DFT results

TiPt2CuAl2 (space group P2/m, #10), neutral Al-site vacancy (next to 2 Al, 2 Cu, 4 Pt and 2 Ti), 36 atoms per supercell; r2SCAN+SOC; density of states N(E) averaged over approximately E_F ± 0.4 eV: 0.498 states/eV per atom
RuO2 (space group Pa-3), Ag substituting for Ru, 1 in 8; AM05; density of states N(E) averaged over approximately E_F ± 0.4 eV: 0.572 states/eV per atom
Ni2AuGa (space group P4/mmm), Pb substituting for Ga, 1 in 8; BEEF-vdW (remark: doubtful: the average over energy may be far from the value at the Fermi level itself, and can even change the other way); density of states N(E) averaged over approximately E_F ± 0.4 eV: 0.454 states/eV per atom
LaWO4 (space group C2/c, #15); r²SCAN; density of states N(E) averaged over approximately E_F ± 0.4 eV: 0.411 states/eV per atom
Ti2TaCu6 (space group P6/mmm, #191), Li replacing Cu, 16.7% Li substitution; WC; density of states N(E) averaged over approximately E_F ± 0.4 eV: 0.613 states/eV per atom
SrRu2Ga5 (space group C2/m, #12); rVV10; density of states N(E) averaged over approximately E_F ± 0.4 eV: 0.540 states/eV per atom
HfZrV2S8 (space group C2/m, #12); rVV10; density of states N(E) averaged over approximately E_F ± 0.4 eV: 0.516 states/eV per atom; spin polarization around the Fermi energy: 79.01 %; G_H: 26.47 GPa; E_Hill: 65.60 GPa; largest atomic spin magnetic moment: 1.044 μ_B; Poisson's ratio (Hill): 0.239
Ti2IrRh9 (space group P4/mmm, #123); MS-PBEl; density of states N(E) averaged over approximately E_F ± 0.4 eV: 0.825 states/eV per atom
Cu6Zn (space group R-3), Hg substituting for Zn, 1 in 4; HISS; density of states N(E) averaged over approximately E_F ± 0.4 eV: 0.218 states/eV per atom
Y2Co2Zn (space group Immm); r2SCAN+rVV10; density of states N(E) averaged over approximately E_F ± 0.4 eV: 0.730 states/eV per atom
Zr3Co2Ga4 (space group P-6, #174); r²SCAN; density of states N(E) averaged over approximately E_F ± 0.4 eV: 0.509 states/eV per atom
Rh2InSi (space group P4/mmm), neutral Si-on-In antisite, 32-atom cell; OFR2; density of states N(E) averaged over approximately E_F ± 0.4 eV: 0.359 states/eV per atom
AlB2-type CrB2; r²SCAN; density of states N(E) averaged over approximately E_F ± 0.4 eV: 0.400 states/eV per atom; spin polarization around the Fermi energy: 62.47 %; largest atomic spin magnetic moment: 2.074 μ_B [expt.: ordered moment 0.5 μB (for Cr, in a cycloidal order, by neutron scattering, on a very thin sample)]
Au4Cu (space group C2/m, #12), neutral Au-on-Cu antisite defect, 30 atoms per supercell; LDA; density of states N(E) averaged over approximately E_F ± 0.4 eV: 0.282 states/eV per atom
AgZn7Ga4 (space group P-3m1, #164), Mg replacing Ag, substitution level 1/4; HSE06; density of states N(E) averaged over approximately E_F ± 0.4 eV: 0.246 states/eV per atom
TaSnS2Se2 (space group P-3m1), neutral Sn-on-Ta antisite, 24-atom cell; rev-vdW-DF2; density of states N(E) averaged over approximately E_F ± 0.4 eV: 0.274 states/eV per atom
ZrIrPtZn (space group I-4m2, #119); BEEF-vdW; density of states N(E) averaged over approximately E_F ± 0.4 eV: 0.335 states/eV per atom
V14MoIr (space group P4/mmm, #123), neutral vanadium-site vacancy (site 1 of 5), 32 atoms per supercell; HSE06; density of states N(E) averaged over approximately E_F ± 0.4 eV: 0.947 states/eV per atom
VNi (space group P4/nmm, #129), Au replacing Ni, substitution level 1/16; rMS-RPBEl; density of states N(E) averaged over approximately E_F ± 0.4 eV: 0.916 states/eV per atom
VNi6Si (space group P4/mmm); r2SCAN+rVV10; density of states N(E) averaged over approximately E_F ± 0.4 eV: 0.794 states/eV per atom
CrB-type MnB, C replacing B, 12.5% C substitution; OFR2; density of states N(E) averaged over approximately E_F ± 0.4 eV: 0.483 states/eV per atom; spin polarization around the Fermi energy: 5.23 %; net spin magnetisation per cell: 14.02 μ_B; largest atomic spin magnetic moment: 1.888 μ_B
211 MAX phase Ti2AlC, vanadium replacing Al, substitution level 1/8; optB86b-vdW; density of states N(E) averaged over approximately E_F ± 0.4 eV: 0.549 states/eV per atom; spin polarization around the Fermi energy: 5.61 %; net spin magnetisation per cell: 2.556 μ_B; largest atomic spin magnetic moment: 1.506 μ_B
MgCd2Cu (space group Fmmm, #69); r²SCAN; density of states N(E) averaged over approximately E_F ± 0.4 eV: 0.264 states/eV per atom
Mn2CoGa (space group F-43m, #216); HSE06; density of states N(E) averaged over approximately E_F ± 0.4 eV: 0.540 states/eV per atom; spin polarization around the Fermi energy: -56.87 %; largest atomic spin magnetic moment: 4.226 μ_B